Computed values

[r2SCAN0] defect chalcopyrite HgIn2Te4, on the r2SCAN+rVV10 structure: calculated band gap = 2.1 eV [measured: band gap 0.86 eV (defect chalcopyrite, 298 K, structure assignment uncertain)]
[DFT-LDA] tetragonal BiOCl [P4/nmm]: cell volume per atom = 18 Å3/atom [measured: volume 18.49 Å³/atom (293 K, diffraction)]
[HSEsol] NaVSi2O6 pyroxene (remark: in its own antiferromagnetic order): net magnetization = 0.0 μB per atom
[revPBE+D3] rock salt HfN [Fm-3m]: bulk elastic modulus = 279 GPa [measured: bulk modulus 260 GPa]
[r²SCAN] monoclinic SmNbO4: unit-cell edge length a = 7.204 Å, lattice parameter b = 11.203 Å, cell length c = 5.151 Å, lattice parameter β = 131.66 ° [measured: b = 11.18 Å (powder XRD, on the paper's own axes)]
[r2SCAN's gap plus its shift to 300 K, by r2SCAN's harmonic phonons, and in part a learned potential's expansion of a structure that it relaxed and DFT didn't] Ag2 Ba1 S4 Sn1 [I222], on the r2SCAN structure: calculated band gap = 0.7 eV [measured: band gap 1.77 eV (powder, UV-Vis-NIR diffuse reflectance)]
[r2SCAN+rVV10] scheelite-type BaMoO4: static dielectric constant ε_0 = 9 [measured: static permittivity 9.3 (ceramic, microwave frequency)]
[HSE] Ca1 O3 Pt1 [Cmcm]: elastic constant C33 = 350 GPa, elastic constant C44 = 70.6 GPa, elastic constant C66 = 88.1 GPa
[MS2] Cd1 Cs1 Se3 Sm1 [Cmcm] (remark: 4f levels left out): calculated band gap = 2.5 eV [measured: band gap 2.47 eV (single crystal, (010) face)]
[r2SCAN+rVV10] Heusler Ru2MnSi [Fm-3m] (remark: in its own antiferromagnetic order): net magnetization = 0.0 μB per atom
[HSE06+D3] ZrGeO4 [I41/a]: formation energy per atom = -2.7 eV per atom
[revPBE+D3] La3 Si2 [P4/mbm]: cell volume per atom = 26 Å3/atom
[PBE+D3] Ba2EuSbO6 [Fm-3m]: unit-cell edge length a = 8.534 Å [measured: a = 8.489 Å]
[evGW0] zinc blende GaAs [F-43m], on the r2SCAN structure: calculated smallest valence-to-conduction band separation at the same k-point = 1.54 eV [measured: band gap 1.42 eV (296 K, photoluminescence peak)]
[revTPSS] PbHfO3 [Pbam]: shear modulus of a randomly oriented polycrystal = 76.6 GPa, polycrystalline Young's modulus E = 194 GPa, effective isotropic Poisson ratio = 0.263, elastic constant C11 = 207 GPa, elastic constant C12 = 98.2 GPa, elastic constant C13 = 60.9 GPa
[GGA-PBE] V [Im-3m]: bulk elastic modulus = 184 GPa [measured: bulk modulus 162 GPa]
[r2SCAN0] Ba3 Mg1 O9 Ta2 [P-3m1]: calculated band gap = 6.1 eV
[HSE06+D3] B6 Nd1 [Pm-3m]: formation energy per atom = -0.6 eV per atom [measured: formation enthalpy -327 kJ/mol, or -0.484 eV per atom (at 298 K)]
[revPBE+D3] demicheleite-(I) (BiSI) [Pnma]: formation energy per atom = -0.5 eV per atom [measured: formation enthalpy -121.2 kJ/mol (powder, 298 K, EMF with an ionic-liquid electrolyte)]
[revPBE] CoP2 [P21/c]: calculated band gap = 0.5 eV [measured: band gap 0.34 eV (powder, temperature dependence of resistivity)]
[r2SCAN0] alpha-ZrW2O8, on the r2SCAN structure: calculated band gap = 6.3 eV [measured: optical gap 4.0 eV (at an unstated temperature)]
[r2SCAN with independent particles and r2SCAN's gap] fluorite CaF2, on the r2SCAN structure: electronic dielectric constant = 2.24 [measured: electronic permittivity 2.06 (fluorite, above 10^12 Hz)]
[GGA-PBE] R-phase BiFeO3: formation energy per atom = -1.2 eV per atom
[MS2] CdCl2-type NiI2: unit-cell edge length a = 3.926 Å, cell length c = 20.890 Å [measured: a = 3.892 Å (CdCl2 type)]
[revPBE] Mg48Si34O85(OH)62 [Pm]: shear modulus of a randomly oriented polycrystal = 32.4 GPa, polycrystalline Young's modulus E = 79.5 GPa, effective isotropic Poisson ratio = 0.228, elastic constant C11 = 42.0 GPa, elastic constant C12 = 6.6 GPa, elastic constant C13 = 9.2 GPa
[HSE] alpha-SnSe [Pnma]: unit-cell edge length a = 11.649 Å, lattice parameter b = 4.131 Å, cell length c = 4.599 Å [measured: a = 11.515, b = 4.159, c = 4.451 Å (on the paper's own axes)]
[GGA-PBEsol] zircon LuVO4: cell volume per atom = 13 Å3/atom [measured: volume 12.80 Å³/atom (298 K, diffraction)]
[revTPSS] CsBiGeS4 [P21/c]: formation energy per atom = -0.7 eV per atom
[HSEsol] α-Bi2O3: calculated smallest valence-to-conduction band separation at the same k-point = 3.55 eV [measured: Bi2O3 (β, tetragonal, P-421c): band gap 2.58 eV]
[HSEsol] Si3 U1 [Pm-3m]: unit-cell edge length a = 3.990 Å [measured: a = 4.04 Å (Cu3Au type)]
[r2SCAN+rVV10, corrected for spin-orbit coupling] yuanjiangite (AuSn): formation energy per atom = -0.1 eV per atom [measured: formation enthalpy -30.45 kJ/mol, or -0.1578 eV/atom (Δ, 273 K)]
[HSE06 with spin-orbit coupling] double perovskite Ba2MgWO6, on the r2SCAN structure: calculated smallest valence-to-conduction band separation at the same k-point = 4.38 eV